r²SCAN+SOC run on TaV3Ga2C2 (space group P3m1) finished: density of states within about 0.2 eV of the Fermi level = 0.548 states/eV per atom
optB88-vdW run on delafossite CuO2Sc (space group R-3m), +1.5% biaxial strain in the (11-20) plane finished: volume = 13 Å³ per atom [experiment: unstrained CuO2Sc (R-3m): volume 12.75 Å³/atom (diffraction)]
TPSS run on Al3Ni4Zn (space group P4/mmm) finished: density of states within about 0.2 eV of the Fermi level = 0.474 states/eV per atom
PBEsol run on FeMn2Ni9 (space group P-3m1) finished: formation energy = -0.1 eV per atom
PBEsol run on Sc2SiSe (space group R-3m) finished: density = 4.136 g/cm³, mean distance to the nearest neighbour = 2.686 Å, lattice constant a = 3.783 Å, lattice constant c = 19.14 Å, mean distance from the Si site to its 6 nearest neighbours = 2.667 Å
HSE06 run on GeLi2MoN4 (space group I-4), +2% biaxial strain in the (001) plane finished: lowest optical phonon at the zone centre (negative if imaginary) = 250.0 cm⁻¹
PET-OMAD-S+D3(BJ) (machine-learned potential) run on BeCdHgSe3 (space group Cm) finished: lowest optical phonon at the zone centre (negative if imaginary) = 28.22 cm⁻¹, mean lattice thermal conductivity at 300 K = 1.657 W/(m K), mean lattice thermal conductivity at 300 K with a single isotope of each element = 1.671 W/(m K)
r²SCAN+rVV10 run on F4MoN2 (space group P-1), at 1 GPa (remark: without LO-TO splitting) finished: highest zone-center phonon frequency = 2418 cm⁻¹
r²SCAN run on BaSr2Te3 (space group P-3m1) finished: lattice constant a = 4.824 Å, lattice constant c = 11.83 Å, density = 4.841 g/cm³, mean distance to the nearest neighbour = 3.393 Å
PBEsol run on AuClLi2 (space group Fm-3m) (remark: doubtful: the cell is unstable against strain in DFT) finished: elastic constant C11 = 91.37 GPa, elastic constant C12 = 6.60 GPa, elastic constant C44 = -6.66 GPa
PBEsol run on Al2PdPt3Zr2 (space group P3m1) (remark: without LO-TO splitting) finished: highest zone-center phonon frequency = 335 cm⁻¹
vdW-DF3-opt1 run on AgInS3Zn (space group Cm) finished: calculated smallest direct gap = 0.317 eV
r²SCAN run on Ag3AlGa2O6 (space group C2/m), +1% uniaxial strain along [001] finished: longest distance from O to its first shell of neighbours = 2.112 Å, mean transverse strain = -0.389 %
MACE-MPA-0 (machine-learned potential) run on Mo2IrRh (space group I4/mmm) finished: bulk modulus = 311 GPa
HSE06 run on ordered LaTa0.5Nb0.5Se4 (space group C2) finished: volume = 27 Å³ per atom
r²SCAN+D3(BJ)-ATM run on AgSSeY (space group Cmm2), +0.75% uniaxial strain along [010] finished: energy relative to the unstrained cell = 0.367 meV/atom, uniaxial stress, positive in tension = 0.685 GPa
r²SCAN run on CaLaRu2Sn2 (space group P4mm), +4.5% biaxial strain in the (001) plane, other dimensions held finished: mean distance to the nearest neighbour = 2.879 Å, shortest distance from Ru to its first shell of neighbours = 2.752 Å, longest distance from Ru to its first shell of neighbours = 2.757 Å
PBEsol run on CaO4Ru (space group I41/a), -0.5% biaxial strain in the (001) plane finished: lowest optical phonon at the zone centre (negative if imaginary) = 31.47 cm⁻¹
r²SCAN run on HfN (hafnium nitride) (space group P-62m) (remark: doubtful; without LO-TO splitting) finished: highest zone-center phonon frequency = 732 cm⁻¹
PET-OMat-S+D3(BJ) (machine-learned potential) run on Ca3SSe2 (space group P-3m1), at 1 GPa finished: mean lattice thermal conductivity at 300 K = 9.898 W/(m K), lattice thermal conductivity across the c axis at 300 K = 10.33 W/(m K), lattice thermal conductivity along the c axis at 300 K = 9.034 W/(m K), mean lattice thermal conductivity at 300 K with a single isotope of each element = 10.47 W/(m K)
optPBE-vdW run on Be2N3SbSi2 (space group C2) finished: calculated band gap = 1.6 eV
TM run on AgAsCl6Cs (space group C2) finished: calculated band gap = 0.0 eV
PET-OMAD-S (machine-learned potential) run on AgCuSnY2 (space group Amm2), at 4 GPa (remark: without LO-TO splitting) finished: highest zone-center phonon frequency = 211 cm⁻¹
vdW-DF-C09 run on F6LiRbZn (space group P312), on the lattice of RbLiHgF6 finished: density of states within about 0.2 eV of the Fermi level = 1.825 states/eV per atom
PBEsol run on AlB2-type chromium diboride, +2.25% biaxial strain in the (11-20) plane finished: net magnetic moment = 0.3 μB per atom
HSE06 run on Ta3Ru (space group Pm-3n) finished: density of states within about 0.2 eV of the Fermi level = 0.476 states/eV per atom
r²SCAN+D3(BJ)-ATM run on BeHg3S4 (space group I-42m), -0.5% biaxial strain in the (001) plane finished: energy relative to the unstrained cell = 0.229 meV/atom, mean in-plane stress, positive in tension = -0.332 GPa
HSE12s run on CuEuFS (space group P4/nmm) finished: largest spin moment on one atom = 6.886 μB
r²SCAN run on ordered Ga0.8Al0.2As (space group I-4) finished: volume = 23 Å³ per atom
HSE06 run on Sb5AlN3P3 (space group P3m1) finished: calculated smallest direct gap = 0.973 eV, hole mass (harmonic mean over directions) = 0.663 m_e
HSE06 run on ordered Si0.5Ge0.125Sn0.375 (space group P2), +2.4% uniaxial strain along [001], other dimensions held finished: energy relative to the unstrained cell = 5.106 meV/atom, uniaxial stress, positive in tension = 2.650 GPa
PET-MAD-S 1.6 (machine-learned potential) run on chalcopyrite copper indium sulfide, -1% biaxial strain in the (100) plane (remark: without LO-TO splitting) finished: highest zone-center phonon frequency = 319 cm⁻¹ [experiment: unstrained CuInS2 (I-42d): highest zone-centre phonon 328 cm⁻¹ (infrared spectroscopy)]